Computed values

1. zinc-blende SiGe in F-43m: WC calculated energy gap 0.6 eV; vs measured: Si0.5Ge0.5 (alloy, amorphous): optical gap = 1.43 eV (film, hydrogenated a-Si,Ge:H, about 50 at.% Ge, magnetron sputtered, Tauc plot)
2. monoclinic Au4MnHf in C2/m, No. 12, strained +4.5% in shear between [010] and [100]: DFT (PBEsol) minimum optical phonon frequency ω_min at the Γ point (imaginary modes negative) 67.08 cm^-1
3. AgTi4 in I4/mmm: HSE06 hybrid DFT calculated energy gap 0.0 eV
4. tetragonal La2Sb in P4/nmm, No. 129: SevenNet-l3i5 (machine-learned potential) formation energy -0.9 eV per atom; vs measured: La2Sb (I4/mmm): formation enthalpy = -293.8 kJ/mol (300 K, direct-reaction isoperibol calorimetry)